DFT results

crystal, space group, system, theory, remark, result, measured
zinc-blende gallium arsenide, -, at p = 3 GPa, DFT (PBE), -, volume per atom 22.7 Å³ per atom, GaAs (F-43m) at ambient pressure: volume = 22.59 Å³/atom (diffraction)
AuInSn, P4/nmm, -, DFT (PBEsol), -, bulk elastic modulus 73 GPa, -
RuCoSi2, P4/mmm, -, PET-OMat-S (machine-learned potential), -, volume per atom 11.8 Å³ per atom, -
HfWC, P3m1, -, DFT (PBE), -, volume per atom 14.1 Å³ per atom, -
akimotoite (MgSiO3), R-3, at 12 GPa, DFT (PBEsol), -, theoretical bandgap 6.67 eV, "MgSiO3 (enstatite, Pbca) at ambient pressure: band gap = 8.8 eV (300 K, normal-incidence specular reflectance)"
Nb2CP MAX phase, -, -, DFT (PBE), -, electronic DOS in a window of about ±0.2 eV centered on the Fermi energy 0.316 states/eV per atom, -
GaAlPSb, Pmm2, uniaxial strain ∥ [010]: -2.4%, TPSS, doubtful: the gap is so narrow that the bands may be crossed or inverted, theoretical bandgap 0.10 eV, -
WIr2Ag, P4/mmm, -, PET-MAD-S 1.6 (machine-learned potential), -, volume per atom 15.4 Å³ per atom, -
AlB2-type zirconium diboride, P6/mmm, (11-20)-plane biaxial strain: -0.8%, PET-OMat-S (machine-learned potential), -, strain-induced change in total energy 2.373 meV per atom; mean in-plane stress (negative in compression) -4.730 GPa, -
fcc copper, -, -, DFT (r2SCAN), -, volume per atom 11.4 Å³ per atom, volume = 11.81 Å³/atom (diffraction)
fluorite-type PtGa2, Fm-3m, -, PET-OMat-S (machine-learned potential), -, volume per atom 18.2 Å³ per atom, volume = 17.21 Å³/atom (diffraction)
α-boron, R-3m, (10-10)-plane biaxial strain: -0.8%, DFT (LDA), -, hole effective mass (harmonic mean over directions) 0.286 m₀, "unstrained B (β-rhombohedral, R-3m): hole mass = 1.8 m_e"
ordered Sn0.25Si0.75, P-4m2, (001)-plane biaxial strain: +0.75%, GFN1-xTB (tight binding), -, volume per atom 24.3 Å³ per atom, -
hcp silver, -, starting from hexagonal close packing, DFT (PBEsol), -, density ρ 10.75 g/cc; mean distance to the closest neighbouring atom 2.850 Å; length of lattice vector a 2.850 Å; c-axis lattice parameter 4.738 Å; shortest distance between silver and a neighbouring atom 2.850 Å, "a = 2.93, c = 4.79 Å (diffraction); Ag (Fm-3m): density = 10.5 g/cm³ (pure)"
fluorite-type strontium chloride, -, -, GW (G₀W₀@LDA), -, theoretical min. direct gap 8.107 eV, band gap = 7.5 eV
ZrPtGe, F-43m, (111)-plane biaxial strain: -2%, DFT (PBEsol), -, longitudinal wave velocity of the polycrystalline aggregate 5.012 km s⁻¹; aggregate shear-wave velocity V_S 2.515 km s⁻¹; Debye temperature (elastic) 316.2 K, -